Calculated properties

PBE gives AsCo (space group Pnma) a ρ_calc of 8.25 g cm⁻³, a ΔE vs. competing phases of -41 meV/atom, a cohesive energy of 4.28 eV/atom and a DOS(E_F) of 0.52 per eV per atom. When AsCo (Pnma) is measured, the density is 8.22 g/cm³ (300 K). r²SCAN+U predicts that BCrO7V (space group P1) has a formation energy per atom of -2.03 eV/atom. PBE gives orthorhombic CrO3Tm a formation energy per atom of -2.83 eV/atom. HSE06 predicts that Rb4IBr3 (space group Im-3m) has a computed band-gap energy of 5.00 eV. r²SCAN+U fit to orders, Monte Carlo predicts that CsCo2F7 (space group Pmc21) has an antiferromagnetic ordering temperature T_N by total-energy mapping of 320 K. r²SCAN+U fit to orders, Monte Carlo gives CsFeO2 (space group Fd-3m) an antiferromagnetic ordering temperature T_N by total-energy mapping of 943 K. HSE06 predicts that SrZrSe3 (space group Pnma) has a computed band-gap energy of 0.75 eV. r²SCAN gives Mn2Na2OSe2 (space group I4/mmm) a ρ_calc of 4.25 g cm⁻³, a ΔE vs. competing phases of 7 meV/atom and a cohesive energy of 3.75 eV/atom. r²SCAN predicts that orthorhombic NiSiTi (space group Pnma) has an elastic bulk modulus of 187 GPa, a modulus of elasticity in shear of 115 GPa and a Young's modulus of 286 GPa. r²SCAN+rVV10 gives Li2C12ICl (space group P3) a formation energy per atom of -0.41 eV/atom. r²SCAN predicts that Fe5K2S6 (space group F222) has a computed band-gap energy of 0.41 eV. r²SCAN gives In2P2Sr (space group R-3m) a V/N of 26.4 Å³/atom. In the lab, In2P2Sr (P63/mmc) shows a volume of 25.86 Å³/atom (90 K, diffraction).